First-principles data

At the PBEsol level, 3R-copper aluminum oxide (remark: doubtful) shows a lattice thermal conductivity κ_L along c at 300 K of 72.42 W/m-K. As measured, CuAlO2 (R-3m) has a thermal conductivity of 3.5 W/(m K) (delafossite, 298 K). According to GW (G₀W₀@PBE), hexagonal sodium antimonide has a calculated direct band gap of 1.019 eV. Measurements on it find a band gap of 1.1 eV (hexagonal, Na3As type, n-type). According to WC, LiBaAs [P-6m2] (at 0.5 GPa) has a calculated energy gap of 0.5 eV. According to PBE, NaH [Fm-3m] (at 12 GPa) (remark: without LO-TO splitting) has a highest optical phonon frequency at Γ of 808 1/cm. Measurements on NaH (Fm-3m) at ambient pressure find a highest zone-centre phonon of 500.3 cm⁻¹ (powder, zone-centre TO phonon). At the LAK level, VWCO [R3m] shows a V/N of 11 A^3/atom. At the PBEsol level, CsCl-type GaRu shows a formation energy of -0.3 eV atom⁻¹. When GaRu (Pm-3m) is measured, the formation enthalpy is -70.8 kJ/mol (powder, high-temperature direct synthesis calorimetry). According to PBEsol, Nowotny–Juza lithium zinc arsenide (at 8 GPa) has a softest optical mode frequency at q = 0 (negative if unstable) of 217.4 1/cm, a mean phonon thermal conductivity κ_ph at a temperature of 300 K of 13.60 W/m-K and an average lattice thermal conductivity of the isotopically pure crystal at 300 K of 13.97 W/m-K. According to PBE+D3(BJ), ZnSiN2 [P3m1] has a softest optical mode frequency at q = 0 (negative if unstable) of 158.2 1/cm. According to PBE, LaGa2 [P6/mmm] has a density of states within about 0.2 eV of the Fermi energy of 0.542 states/eV per atom and a mean Fermi velocity ⟨v_F⟩ of 4.724 10⁵ m/s. According to HSE06@PBE, MgZnSe2 [P3m1] (biaxial ε_∥ = -1.5%, (0001) plane) has a calculated energy gap of 2.7 eV. At the LDA level, β-tin silicon [I4_1/amd] shows a V/N of 15 A^3/atom. As measured, Si (Fd-3m) has a volume of 20.02 Å³/atom (diffraction). According to r2SCAN, fcc gold has a density of states within about 0.2 eV of the Fermi energy of 0.272 states/eV per atom and a mean Fermi velocity ⟨v_F⟩ of 14.25 10⁵ m/s. At the r2SCAN level, Mg2FeBr6 [Fm-3m] shows a V/N of 27 A^3/atom. According to GW (G₀W₀@PBE), AlBPSb [P3m1] (under uniaxial strain of +2.4% in the [0001] direction) has a calculated energy gap of 1.0 eV. At the PBEsol level, MoSTe [F-43m] (remark: without LO-TO splitting) shows a highest optical phonon frequency at Γ of 429 1/cm. According to PBEsol, NiAs-type magnesium sulfide has a softest optical mode frequency at q = 0 (negative if unstable) of 173.3 1/cm. At the PET-OMat-S (machine-learned potential) level, KLiTe [P4/nmm] shows a V/N of 30 A^3/atom. In the lab, KLiTe (P4/nmm) shows a volume of 30.12 Å³/atom (diffraction). At the PET-OMAD-S (machine-learned potential) level, hcp zinc shows a softest optical mode frequency at q = 0 (negative if unstable) of 66.68 1/cm. According to rSCAN, 3C-SiC [F-43m] (+2.4% uniaxial strain along [110]) has a V/N of 10 A^3/atom. Experiment gives unstrained SiC (F-43m) a volume of 10.35 Å³/atom (diffraction). According to PBEsol, Sr4Se3S [Pm-3m] has a formation energy of -2.1 eV atom⁻¹. At the GW (G₀W₀@PBEsol) level, MgO [Fm-3m] (+2% biaxial strain in the (110) plane, other dimensions held) shows a calculated direct band gap of 6.688 eV. Measurements on unstrained MgO (Fm-3m) find a band gap of 7.8 eV. At the PBEsol level, macedonite (lead titanate) (biaxial ε_∥ = -2.4%, (001) plane) shows an a of 3.768 Å, a ρ_calc of 7.694 g cm⁻³, a mean nearest-neighbor separation of 1.973 Å, a maximum first-shell Ti–neighbour separation r_max of 1.951 Å and an ε_zz (z normal to the (001) plane) of 8.043 %. When unstrained PbTiO3 (P4mm) is measured, the density is 7.78 g/cm³ (ceramic). When unstrained PbTiO3 (tetragonal, P4mm) is measured, a = 3.902, c = 4.147 Å. According to PET-MAD-S 1.6 (machine-learned potential), W4Al2CN [P-3m1] (remark: without LO-TO splitting) has a highest optical phonon frequency at Γ of 705 1/cm. According to PET-OMAD-S (machine-learned potential), Mo2CSi [P-6m2] has a K_0 of 254 GPa. At the PBE level, Mo2RhCu [P4mm] (remark: doubtful: it includes the strain energy of another functional's geometry) shows a formation energy of 0.1 eV atom⁻¹. According to PBEsol, TiRuNiAl [P4mm] has an electrical resistivity at 300 K of 20 micro-ohm cm. According to MACE-MPA-0 (machine-learned potential), AgAl5 [P2/m] has a K_0 of 82 GPa. At the SevenNet-l3i5 (machine-learned potential) level, rock-salt TaC [Fm-3m] (+0.5% biaxial strain in the (001) plane) (remark: without LO-TO splitting) shows a highest optical phonon frequency at Γ of 504 1/cm. At the PBE level, Li3Ga2 [R-3m] (+1.8% shear strain between [0001] and [11-20]) shows a density of states within about 0.2 eV of the Fermi energy of 0.180 states/eV per atom, a directionally averaged bare plasma frequency of 5.709 eV and a direction-averaged ρλ of 15.23 10⁻¹⁶ Ω m². According to PET-OMat-S (machine-learned potential), NaNCO [R3m] (-2% biaxial strain in the (11-20) plane) has a strain energy of 2.523 meV atom⁻¹ and an average in-plane stress (σ_xx + σ_yy)/2 (tensile > 0) of -1.425 GPa. According to PBE0@PBE, alpha-germanium telluride [R3m] (+3% biaxial strain in (11-20), no Poisson relaxation) has a calculated energy gap of 1.1 eV. In experiments on unstrained GeTe (R3m), the optical gap is 0.8 eV (crystalline, approximate absorption edge, probably Burstein-shifted above the true gap). According to r2SCAN, D022 titanium trialuminide has an electrical resistivity at 300 K of 10 micro-ohm cm. Measurements on TiAl3 (I4/mmm) find a resistivity of 20 μΩ cm (film, approximate value).